Simulation summary

With HSE06, we obtain for monoclinic AgAuAl2 (space group Pm) ((3,3) superlattice) a density of states within about 0.4 eV of the Fermi level of 0.188 states/eV per atom.
Calculations on C15 TiCr2 with r2SCAN yield an energy of formation of 0.1 eV/atom.
Calculations on zinc-blende HgSe (space group F-43m) with vdW-DF3-opt2 yield a bulk modulus of 47 GPa. Experimentally, HgSe (F-43m) has a bulk modulus of 51.66 GPa (ultrasonic elastic constants).
With DSH, we obtain for tetragonal LaYAl2O6 (space group P4/mmm) ((2,2) superlattice) a reflectance at 589 nm of 10.42 %, a refractive index at 589 nm of 1.954 and an extinction coefficient at 589 nm of 0.000.
Calculations on cubic Ti6AgAu (space group Pm-3) ((1,1) superlattice) with r2SCAN yield a density of states within about 0.4 eV of the Fermi level of 1.080 states/eV per atom.
With rev-vdW-DF2, we obtain for monoclinic HfSnS4 (space group C2/m) a density of states within about 0.4 eV of the Fermi level of 0.154 states/eV per atom.
Calculations on WPd2Au (space group R-3m) with RPA@r²SCAN yield an energy of formation of 0.0 eV/atom.
Calculations on tetragonal NdPt2SiGe (space group I4mm) ((1,1) superlattice) with mBEEF (remark: doubtful: the cell isn't fully relaxed) yield a density of states within about 0.4 eV of the Fermi level of 1.289 states/eV per atom, a spin polarisation near the Fermi level of 53.34 % and a largest spin moment on one atom of 3.083 μB.
With LMBJ, we obtain for orthorhombic ordered Rb0.5K0.5NbO3 (space group Amm2) ((1,1) superlattice) a mean electron mass of 0.74 m_e.
With PBEsol, we obtain for tetragonal Hf4Fe3Ir (space group P4/mmm) a density of 14.47 g/cm³, a mean distance to the nearest neighbour of 2.693 Å, a lattice constant a of 3.131 Å, a lattice constant c of 12.56 Å and a mean distance from Hf to its 13 nearest neighbours of 2.868 Å.
With MS2, we obtain for rhombohedral Sc2SbS (space group R-3m) (remark: doubtful: it includes the strain energy of another functional's geometry) an energy of formation of -1.4 eV/atom.
Calculations on hexagonal UAuSn (space group P6_3/mmc) with rVV10 yield a net moment of 0.9 μB/atom.